## CdZnS2 (Pna21)
r2SCAN results
formation enthalpy: -0.89 eV/atom

## tetragonal SnCoSc (#131)
r2SCAN results
degree of spin polarisation of a current flowing in the best direction: 79 %
maximal altermagnetic spin-splitting energy: 0.88 eV
average AM spin splitting: 0.193 eV
altermagnetic (AM) stabilisation energy ΔE = min(E_non-AM) − min(EAM): 32.0 meV per magnetic atom

## anticotunnite Li2O
r2SCAN results
formation enthalpy: -1.89 eV/atom
lab value: Li2O (Fm-3m): formation enthalpy = -598 kJ/mol (298 K, Kubaschewski thermochemical tables)

## cubic BaGe2S5 (#227)
r2SCAN results
mean atomic volume: 26.7 A^3/atom
lab value: volume = 25.84 Å³/atom (diffraction)

## O3-type CrNaS2
r2SCAN results
calculated density: 3.23 g/cc
energy above the lowest-energy combination of other phases: -106 meV per atom
E_coh per atom: 3.89 eV/atom
lab value: density = 3.3 g/cm³ (caswellsilverite, calculated from cell, X-ray)

## trigonal Rb2Ni4O11N (#156)
r2SCAN+rVV10 results
maximum atomic magnetic moment μ_max: 0.79 μ_B
μ0M: 0.04 T
spin polarization ratio at the Fermi energy (absolute value): 32 %
ferromagnetic stabilization energy relative to the lowest competing magnetic order: 1 meV per magnetic atom

## orthorhombic TiMnZnO4 (#74)
r2SCAN+U results
calculated density: 4.92 g/cc

## tetragonal Sn3Mn5Ca2 (#139)
r2SCAN results
remark: the magnetic order is undecided
maximum atomic magnetic moment μ_max: 3.98 μ_B
μ0M: 0.00 T
spin polarization ratio at the Fermi energy (absolute value): 0.0 %
ferromagnetic stabilization energy relative to the lowest competing magnetic order: -136.6 meV per magnetic atom